Simulation summary

## MoCrBi4 [C2]
PET-OMat-S (machine-learned potential) results
mean atomic volume: 26.8 Å3/atom

## Zr<sub>2</sub>PbSrO<sub>6</sub> [No. 25]
r²SCAN+rVV10 results
mean atomic volume: 14.4 Å3/atom

## A15 AuZr<sub>3</sub>, biaxial ε<sub>∥</sub> = -2%, (110) plane
PET-OMat-S (machine-learned potential) results
mean atomic volume: 20.7 Å3/atom
lab value: unstrained AuZr3 (Pm-3n): volume 20.64 Å³/atom (diffraction)

## MgZn3O4 [C2/m]
LDA results
remark: without LO-TO splitting
highest optical phonon frequency at Γ: 537 cm^-1

## InAlN2 [R3m], at 3 GPa
PBEsol results
remark: doubtful
direction-averaged optical dielectric constant: 6.509

## MgZn4S4Se [R3m], +1.5% uniaxial strain along [0001]
PBEsol results
remark: doubtful: the cell isn't fully relaxed
calculated band-gap energy: 1.36 eV

## CuAu-type InGaAs<sub>2</sub>, biaxial ε<sub>∥</sub> = -1%, (001) plane
r2SCAN results
strain energy per atom: 1.656 meV/atom
mean in-plane stress (negative in compression): -0.993 GPa

## Si<sub>3</sub>C [No. 160], uniaxial strain ε = -3% along [0001]
Tersoff (force field) results
lowest optical phonon frequency at Γ (imaginary shown as negative): 225.8 cm^-1